Computed values

Calculations on C5FeO5 (C2/c) with r²SCAN+D3(BJ) (remark: doubtful) yield a hole effective mass (harmonic mean over directions) of 6.361 m0.
Calculations on HfNi$_{2}$Zn (P4/mmm) with PBEsol yield a K$_{0}$ of 161 GPa.
Calculations on LiY$_{2}$OsO$_{6}$ (P2$_{1}$/c) with SevenNet-0 (machine-learned potential) yield a V/N of 11.7 Å³ per atom.
With DD-r²SCANH, we obtain for Ag$_{3}$ClI$_{2}$ (Imm2) a calculated band-gap energy of 2.91 eV.
With r²SCAN+D3(BJ), we obtain for Nb$_{2}$WMoSe$_{8}$ (Pmm2) (+1.5% uniaxial strain along [100]) a calculated band-gap energy of 0.00 eV.
Calculations on SnSi$_{4}$C$_{5}$ (Cm) with r2SCAN yield an enthalpy of formation of -0.09 eV per atom.
Calculations on Co$_{2}$PtNi$_{3}$ (R$\bar{3}$m) with PBEsol yield an enthalpy of formation of -0.03 eV per atom.
Experimentally, TlCl (Pm-3m) has a volume of 29.68 Å³/atom (diffraction). Calculations on B1 thallium(I) chloride with HSE06 yield a V/N of 34.5 Å³ per atom.
With r2SCAN, we obtain for Sn$_{2}$HfO$_{4}$ (P4$_{2}$/mbc) a hole effective mass (harmonic mean over directions) of 1.561 m0, a Voigt–Reuss–Hill shear modulus of 20.50 GPa, a Hill Young's modulus E$_{H}$ of 55.60 GPa, a second-order elastic constant C$_{11}$ of 71.73 GPa and a second-order elastic constant C$_{12}$ of 67.77 GPa.
With r2SCAN, we obtain for Sr$_{2}$AgBi (Pm$\bar{3}$m) an enthalpy of formation of -0.65 eV per atom.
Calculations on Pt4Al5Ge (Cmmm) with PET-OMAD-S (machine-learned potential) (remark: without LO-TO splitting) yield a highest Γ-point phonon frequency of 403 1/cm.
With MACE-MPA-0 (machine-learned potential), we obtain for Re$_{2}$Ir$_{3}$Zn (P4/mmm) a K$_{0}$ of 280 GPa.
Calculations on C$_{6}$H$_{6}$BFO$_{2}$ (P2$_{1}$/c) (+2% biaxial strain in the (010) plane) with r²SCAN+D3(BJ) (remark: doubtful) yield an electron effective mass of 3.66 m0.
Calculations on CrRu$_{2}$Ir$_{6}$ (C2/m) (+1.6% biaxial strain in the (001) plane) with PBEsol+DMFT yield a maximum dynamically screened moment of a d shell in the paramagnetic state of 0.450 μB, a maximum short-time (τ = 0) d-shell moment of 2.114 μB and a mass enhancement factor of 1.133.
With PBEsol, we obtain for Co$_{2}$Ru$_{2}$NiAg (Amm2) a net magnetization of 0.43 μ_B/atom.
With PET-OMat-S (machine-learned potential), we obtain for Hf$_{4}$TiMo (Amm2) a K$_{0}$ of 107 GPa.
With r2SCAN, we obtain for Ni$_{12}$AlSb$_{3}$ (P4/mmm) a DOS near E$_{F}$ (about ±0.4 eV) of 0.670 states/eV per atom, a Voigt–Reuss–Hill shear modulus of 84.41 GPa, a Hill Young's modulus E$_{H}$ of 220.8 GPa, a second-order elastic constant C$_{11}$ of 289.4 GPa, a second-order elastic constant C$_{12}$ of 137.6 GPa and a second-order elastic constant C$_{13}$ of 150.5 GPa.
Calculations on LaPdGaSi (Cmcm) with r2SCAN yield an elastic Debye temperature θ$_{D}$ of 328.2 K.
With AM05, we obtain for Ni$_{2}$CoAl$_{5}$ (Imm2) (remark: doubtful: it includes the strain energy of another functional's geometry) an enthalpy of formation of -0.38 eV per atom.
Calculations on orthorhombic RuCo₂NiIrAl₅ (Amm2, no. 38) with r2SCAN yield a near-E$_{F}$ spin polarization of 38.08 % and a largest single-site spin moment (m$_{max}$) of 0.644 μB.
Calculations on Ti$_{2}$Ta$_{2}$Ru$_{2}$Co$_{3}$Ni$_{3}$ (P1) with r2SCAN (remark: doubtful: the cells may differ in a second way, such as a distortion that only some of them made, so their differences needn't come from the stated change) yield an E − E(R3m ordering) of -6.186 meV/atom.
With PET-MAD-S 1.6 (machine-learned potential), we obtain for zinc-blende beryllium telluride a V/N of 22.7 Å³ per atom.
Calculations on LaPdPb2 (Cmcm) (on the lattice of LaPdSn2) with r²SCAN+SOC yield a DOS near E$_{F}$ (about ±0.2 eV) of 0.414 states/eV per atom.
With LDA, we obtain for tantala (C2/m) (remark: doubtful) a hole effective mass (harmonic mean over directions) of 2.117 m0.
With HSE06, we obtain for Be$_{2}$Zn$_{3}$Se$_{2}$Te$_{3}$ (R3m) a calculated minimum direct energy gap of 2.100 eV.
With PBEsol, we obtain for Y$_{4}$Co$_{3}$Zn (Pmm2) (-0.5% biaxial strain in the (010) plane) a V/N of 20.1 Å³ per atom.
Calculations on Ta$_{2}$GaC (R$\bar{3}$m) with HSE06 yield a second-order elastic constant C$_{13}$ of 121.8 GPa, a second-order elastic constant C$_{33}$ of 303.6 GPa, a second-order elastic constant C$_{44}$ of 25.88 GPa, a Poisson's ratio (Voigt–Reuss–Hill average) of 0.354, an isotropic aggregate V$_{P}$ of 4.610 km s⁻¹ and an isotropic aggregate V$_{S}$ of 2.191 km s⁻¹.
Calculations on C$_{8}$H$_{20}$Cu$_{2}$I$_{2}$N$_{4}$S$_{4}$ (P$\bar{1}$) (+0.75% biaxial strain in the (010) plane) with DSH+SOC yield a calculated minimum direct energy gap of 4.926 eV.
Calculations on LaMn$_{2}$ (Fd$\bar{3}$m) with HISS (remark: not the ground state; doubtful) yield an isotropic aggregate V$_{P}$ of 3.562 km s⁻¹, an isotropic aggregate V$_{S}$ of 1.858 km s⁻¹ and an elastic Debye temperature θ$_{D}$ of 206.5 K.
With PET-OMAD-S (machine-learned potential), we obtain for RbY$_{2}$TlSe$_{4}$ (P$\bar{6}$m2) a V/N of 28.7 Å³ per atom.
Calculations on Pd$_{2}$AgAuZn (Cmcm) with PET-OMat-S (machine-learned potential) yield an enthalpy of formation of -0.32 eV per atom.
With r2SCAN, we obtain for magnesium polonide (F$\bar{4}$3m) an enthalpy of formation of -0.78 eV per atom.